Compound & Symmetry & System & Theory & Volume [Å³/atom] & measured \\
\hline
In2Ga2SSe3 & P3m1 & at 2 GPa & PET-MAD-S 1.6+D3(BJ) (machine-learned potential) & 24.6 & - \\
Nb3Mo3C4 & P4mm, tetragonal & at 2.5 GPa & PET-OMat-S (machine-learned potential) & 12.3 & - \\
In8As5Sb3 & Pm, monoclinic & - & PET-MAD-S 1.6 (machine-learned potential) & 30.8 & - \\
rock-salt cesium fluoride & Fm-3m, cubic & - & r2SCAN & 27.2 & volume 27.11 Å³/atom (diffraction) \\
Pb3Ge2Se5 & R-3m & - & PBE & 27.0 & - \\
Ba2SnTiO6 & P4/mmm, tetragonal & started as Pmm2 & PBE & 13.8 & - \\
Si3C2Ge & P3m1, trigonal & at 10 GPa & PBEsol & 12.2 & - \\
ZrO2 & P3121 & - & rigid-ion Morse (force field) & 27.8 & ZrO2 (P21/c): volume 11.74 Å³/atom (diffraction) \\
MgNi2O3 & P-3m1 & -3% biaxial strain in the (0001) plane & WC & 8.9 & - \\
Sn3GeSi2N8 & Pm, monoclinic & - & PET-OMAD-S (machine-learned potential) & 13.2 & - \\
GeSi3O8 & C2, monoclinic & -2% biaxial strain in the (001) plane & SevenNet-l3i5 (machine-learned potential) & 14.8 & - \\
MnLaYO4 & I4mm, tetragonal & - & PBE & 13.1 & - \\
RuRh2CoAl4 & P4mm, tetragonal & -0.75% biaxial strain in the (001) plane & MACE-MPA-0 (machine-learned potential) & 13.0 & - \\
Sr2CoO2Br2 & I4/mmm, tetragonal & - & PBE+D3(BJ) & 19.2 & - \\
Ti & Fm-3m & - & PBEsol & 16.7 & Ti (P63/mmc): volume 17.64 Å³/atom (diffraction) \\
Na3CoO3 & I-43m, cubic & -1.5% uniaxial strain along [001] & PBE & 15.7 & unstrained Na3CoO3 (P-1): volume 13.78 Å³/atom (diffraction) \\